Computed values

Task: estimate the GGA-PBEsol result for PtS (P42/mmc) (-1% uniaxial strain along [100]).
Answer: E_strain 1.013 meV atom⁻¹ and σ (uniaxial, tension positive) -1.523 GPa

Task: estimate the DFT-LDA result for Mg2Al2S2Se3 (P-3m1, no. 164).
Answer: theoretical lowest direct bandgap 1.362 eV

Q: What does r2SCAN+rVV10 give for ScCo2Ag (P4/mmm, no. 123)?
A: The density of states within about 0.4 eV of the Fermi energy is 0.573 states/eV per atom, the spin polarisation of the electronic states near the Fermi level is -52.21 % and the maximum atom-resolved spin moment is 1.426 μB.

Q: What does MACE-MPA-0 (machine-learned potential) give for Sc6InBi2S3 (C2/m, no. 12)?
A: The volume per atom is 21.5 Å³ per atom.

Q: What does PET-OMAD-S+D3(BJ) (machine-learned potential) give for SbSeCl (P3m1)?
A: The orientation-averaged phonon thermal conductivity at 300 K is 2.411 W/(m K), the phonon thermal conductivity κph in the plane normal to c at 300 K is 3.029 W/(m K), the κL,c(300 K) is 1.176 W/(m K) and the average κL at 300 K (isotopically pure) is 2.427 W/(m K).

Q: What does HSE give for BeZn2Ge3As6 (C2)?
A: The volume per atom is 21.7 Å³ per atom.

Q: What does PET-OMat-S (machine-learned potential) give for Mg2Y3Ag (P4/mmm, no. 123) (remark: without LO-TO splitting)?
A: The highest Γ-point phonon frequency is 220 cm⁻¹.

Q: What does r2SCAN+D3(BJ)-ATM give for ZnN6 (C2, no. 5) (-1.6% (001) biaxial strain)?
A: The mean electronic dielectric constant ε∞ is 2.976 and the directionally averaged long-wavelength refractive index is 1.725.

Task: estimate the r²SCAN result for TaPt5 (C2/m, no. 12).
Answer: density of states within about 0.2 eV of the Fermi energy 0.617 states/eV per atom

Q: What does r2SCAN+rVV10+SOC give for Ga2AlB2As5 (R3m, no. 160)?
A: The volume per atom is 18.9 Å³ per atom.

Task: estimate the sX-LDA result for Ga5Sb3Te3 (Pmm2, no. 25).
Answer: theoretical lowest direct bandgap 0.392 eV

Q: What does GGA-PBEsol give for La3CuSnSe7 (P6_3, no. 173) (uniaxial strain ε = -1.5% along [11-20]) (remark: without LO-TO splitting)?
A: The highest Γ-point phonon frequency is 255 cm⁻¹.

Task: estimate the PET-MAD-S 1.6 (machine-learned potential) result for SrPd2Al3 (P6/mmm).
Answer: heat of formation -0.74 eV per atom

Task: estimate the PET-OMat-S (machine-learned potential) result for Cs2TiF6 (P-3m1, no. 164).
Answer: volume per atom 19.7 Å³ per atom
Experiment gives Cs2TiF6 (P-3m1) a volume of 18.59 Å³/atom (295 K, diffraction).

Q: What does GGA-PBEsol give for ScIn2N3 (Imm2) (remark: doubtful)?
A: The static relative permittivity is 12.6.

Task: estimate the HSEsol result for CsLiMnTe2 (I-4m2, no. 119) (+0.8% (001) biaxial strain) (remark: not the ground state).
Answer: volume per atom 32.2 Å³ per atom